Simulation summary

Task: estimate the GGA-PBEsol result for cubic Sr$_3$Cr$_4$O$_{12}$ (space group No. 229).
Answer: atomic volume 10.9 A^3/atom

Q: What does r²SCAN give for triclinic Ni$_2$WAl (space group No. 2)?
A: The N(E$_F$) is 0.47 per eV per atom.

Q: What does r²SCAN give for orthorhombic HfSi$_2$N$_4$ (space group No. 64)?
A: The density ρ is 6.45 g/cm³, the energy relative to competing phases is 222 meV atom⁻¹ and the cohesive energy E$_c$ is 6.24 eV per atom.

Q: What does r2SCAN+rVV10 give for monoclinic TlPb$_2$O$_2$I (space group No. 11)?
A: The G is 13 GPa and the elastic modulus is 33 GPa.

Task: estimate the the learned potential PET-MAD, at its own relaxed structure and not DFT's result for tetragonal ZrSb (space group No. 129).
Answer: volume after relaxation with a machine learning potential 24.20 A^3/atom, ML-potential energy of formation for structures optimised with the same potential -0.746 eV per atom and formation energy with respect to competing phases, with relaxations and energies from the same ML interatomic potential 72 meV atom⁻¹

Task: estimate the r2SCAN+rVV10 result for trigonal Ca$_2$SnI$_3$ (space group No. 156).
Answer: net magnetization 0.00 μ_B/atom

Task: estimate the r²SCAN result for Ti2S (space group P-62m).
Answer: calculated bandgap energy 0.00 eV
Measurements on Ti2S (Pnnm) find a band gap of 0 eV (metallic, no gap).

Q: What does r²SCAN give for ScHfPt6 (space group R-3m)?
A: The incompressibility is 230 GPa.

Q: What does r²SCAN give for rhombohedral AlSi$_3$ (space group No. 160)?
A: The atomic volume is 21.4 A^3/atom.

Task: estimate the r²SCAN result for B19 WIr.
Answer: density ρ 20.99 g/cm³, energy relative to competing phases -26 meV atom⁻¹, cohesive energy E$_c$ 7.85 eV per atom and N(E$_F$) 0.59 per eV per atom

Q: What does r²SCAN give for VN (space group P63/mmc)?
A: The atomic volume is 8.8 A^3/atom.
In experiments on VN (Fm-3m), the volume is 8.82 Å³/atom (293 K, diffraction).

Task: estimate the HSE result for NiFe2O4 (space group Ima2).
Answer: calculated bandgap energy 2.82 eV

Task: estimate the r2SCAN+rVV10 result for CuMgNiCoSe4 (space group P63/mmc).
Answer: atomic volume 17.4 A^3/atom

Q: What does r²SCAN give for monoclinic ZrAg$_3$Si (space group No. 12)?
A: The atomic volume is 17.5 A^3/atom.

Task: estimate the PBEsol+DMFT at 600 K with a fixed double counting, paramagnetic result for trigonal V$_9$GaSn$_2$ (space group No. 165) (double counting: fixed, bands: pbesol, kelvin: 600).
Answer: band gap of the paramagnetic state from DMFT 0.0 eV, m*/m$_{band}$ (DMFT) 1.45, DMFT Sommerfeld coefficient C$_{el}$/T per formula unit 79.0 mJ/(mol K²), DMFT long-time local moment along one axis in the paramagnetic state, maximum over sites 0.50 μ_B and largest unscreened (instantaneous) local moment along one axis within DMFT 1.99 μ_B

Task: estimate the r²SCAN result for tetragonal V$_2$RuRhAs$_2$ (space group No. 115).
Answer: calculated bandgap energy 0.00 eV